DFT results

With r²SCAN+U, we obtain for CrCl (P2/c) a magnetic moment of 0.00 μB/atom.

With r2SCAN, we obtain for EuBi(BO3)2 (R-3) a volumetric mass density of 6.18 g cm⁻³, an energy above the lowest-energy combination of other phases of 39 meV/atom and a crystal binding energy relative to isolated atoms of 5.85 eV atom⁻¹.

With r2SCAN, we obtain for Ta2VB4C (R-3m) a volumetric mass density of 10.68 g cm⁻³, an energy above the lowest-energy combination of other phases of 20 meV/atom, a crystal binding energy relative to isolated atoms of 7.34 eV atom⁻¹ and a D(E_F) of 0.23 per eV per atom.

With optB86b-vdW, we obtain for Tl3SbSe3 (R3m) a formation energy of -0.23 eV atom⁻¹.

Calculations on NH4F (P6_3mc) with HSE06 yield a magnetic moment of 0.00 μB/atom.

With r²SCAN, on the structure from r²SCAN, we obtain for ullmannite-type IrSbS a r2SCAN electronic dielectric constant ε_∞ of 14.60.

With PBE, we obtain for CsAu (Cmcm) a volumetric mass density of 6.50 g cm⁻³, an energy above the lowest-energy combination of other phases of -72 meV/atom and a crystal binding energy relative to isolated atoms of 2.21 eV atom⁻¹. When CsAu (CsCl type, Pm-3m) is measured, the density is 7.065 g/cm³.

Calculations on K2LiInAs2 (Ibam) with HSEsol yield a mean atomic volume of 26.4 Å^3/atom. As measured, K2LiInAs2 (Cmce) has a volume of 26.55 Å³/atom (diffraction).

With DD-r²SCANH with spin-orbit coupling, we obtain for anti-Ruddlesden–Popper Ba4As2O (I4/mmm) a calculated bandgap of 1.43 eV.

With HSE06, we obtain for cubic perovskite RbMgF3 (Pm-3m) a calculated direct band gap of 9.60 eV, a volumetric mass density of 4.07 g cm⁻³ and an energy above the lowest-energy combination of other phases of -10 meV/atom.

With HSE06+D3, we obtain for matlockite-type SrClF a calculated direct band gap of 7.30 eV, a volumetric mass density of 4.10 g cm⁻³ and an energy above the lowest-energy combination of other phases of -58 meV/atom.

Calculations on Co3Rh4Cd (P4/mmm) with r2SCAN yield a magnetic moment of 1.32 μB/atom.